First-principles data

With HSE06@PBE, we obtain for In₂TeSe (space group Cm, #8) (-2.4% uniaxial strain along [100]) a calculated band gap of 0.87 eV.
Calculations on Ga₂SeS (space group P6₃mc, #186) (-1% biaxial strain in the (0001) plane) with HSE06@PBE yield a calculated smallest direct gap of 2.381 eV.
Calculations on YSc₄N₅ (space group R3̄m, #166) with PBEsol yield a lattice parameter a of 3.219 angstrom, a cell parameter along the c axis of 39.42 angstrom, a calculated density of 4.771 g/cc and an average nearest-neighbor distance ⟨d_NN⟩ of 2.267 angstrom.
With r2SCAN, we obtain for Sr₂ZrSnO₆ (space group P4/mbm, #127) an enthalpy of formation of -3.08 eV atom⁻¹.
With PBE, we obtain for Ti₂GeSi₃ (space group C222, #21) (+1.5% uniaxial strain along [001]) a strain energy of 3.295 meV/atom and an applied uniaxial stress (σ > 0 for tension) of 4.934 GPa.
With PBEsol, we obtain for Ti₃Al₃C₅ (space group P6₃/mmc, #194) an atomic volume of 10.5 Å3/atom.
Calculations on W4S7Se (space group P3m1) with PBE yield an average electron effective mass of 0.54 m₀.
With PBEsol, we obtain for cubic Si₃N₄ a calculated smallest direct gap of 3.314 eV. Measurements on it find a band gap of 4.85 eV (powder, soft X-ray emission and absorption).
Calculations on Y₂MoN₂O₂ (space group P6̄m2, #187) (at 2.5 GPa) with PBE yield a magnetic moment of 0.12 μB/atom.
With PBE, we obtain for Cu₂MnSnSe₄ (space group Fmm2, #42) a magnetic moment of 0.60 μB/atom.
Calculations on CuPt-ordered InGaAs₂ (space group R3m, #160) with PBE yield a lattice parameter a of 4.223 angstrom, a cell parameter along the c axis of 20.74 angstrom, a calculated density of 5.200 g/cc, an average nearest-neighbor distance ⟨d_NN⟩ of 2.539 angstrom, a minimum distance from As to its nearest neighbors of 2.485 angstrom and a largest As–ligand distance in the first coordination shell of 2.676 angstrom.
Calculations on Sn₂GeSiO₈ (space group Pm, #6) (+3% biaxial strain in the (001) plane) with rigid-ion Morse (force field) yield an atomic volume of 10.7 Å3/atom.
With revTPSS, we obtain for Bi₂O₃ (space group P4₂/mcm, #132) (remark: doubtful: it includes the strain energy of another functional's geometry) an enthalpy of formation of -1.13 eV atom⁻¹. Experiment gives Bi2O3 (P21/c) a formation enthalpy of -577 kJ/mol (298 K).
Calculations on MgZnO₂ (space group P4̄m2, #115) (-1% biaxial strain in the (001) plane) with LDA yield a strain energy of 0.795 meV/atom and a direction-averaged in-plane stress σ_ip (positive for tension) of -1.037 GPa.
With PBE, we obtain for Co4HfNbSi4 (space group Cmmm) (+2.4% biaxial strain in the (010) plane) a lattice parameter a of 5.335 angstrom, a b of 9.527 angstrom, a cell parameter along the c axis of 5.337 angstrom, a calculated density of 7.585 g/cc, an average nearest-neighbor distance ⟨d_NN⟩ of 2.379 angstrom and a minimum distance from Hf to its nearest neighbors of 2.908 angstrom.
Calculations on IrCoAl₂ (space group P4/mmm, #123) (+3.6% uniaxial strain along [001], other dimensions held) with CHGNet 0.3.0 (machine-learned potential) yield a strain energy of 9.929 meV/atom and an applied uniaxial stress (σ > 0 for tension) of 6.997 GPa.
Calculations on HfZrTiTe₆ (space group R3, #146) with rSCAN (remark: doubtful: it includes the strain energy of another functional's geometry) yield an enthalpy of formation of -0.91 eV atom⁻¹.
Calculations on TiTaAl₄ (space group Amm2, #38) (+2% biaxial strain in the (010) plane, other dimensions held) with PBE yield an average nearest-neighbor distance ⟨d_NN⟩ of 2.758 angstrom, a minimum distance from Ta to its nearest neighbors of 2.767 angstrom and a largest Ta–ligand distance in the first coordination shell of 3.080 angstrom.
With PBE, we obtain for GaAlAs₂ (space group P2/m, #10) (remark: doubtful: it includes the strain energy of another functional's geometry) an enthalpy of formation of -0.21 eV atom⁻¹.
With TPSS, we obtain for RuNiAl2 (space group Pmmm) (P4/mmm order with 33% unlike pairs) a N(E) within ~0.4 eV of E_F of 0.371 states/eV per atom and an E − E(Cmmm ordering) of 23.22 meV/atom.
Calculations on Pt₂PdNiSi₄ (space group Pm, #6) with PBEsol yield a N(E) within ~0.2 eV of E_F of 0.300 states/eV per atom.
Calculations on HfCSi₄N₈ (space group Pm, #6) with PBE yield a calculated band gap of 1.73 eV.
With PBE, we obtain for Sn₄S₃Se (space group Imm2, #44) (remark: doubtful: the gap is so narrow that the bands may be inverted) an average electron effective mass of 0.20 m₀.
With AM05, we obtain for Sr2ZrTiO6 (space group I4/m) (-0.5% uniaxial strain along [001]) a calculated smallest direct gap of 2.687 eV.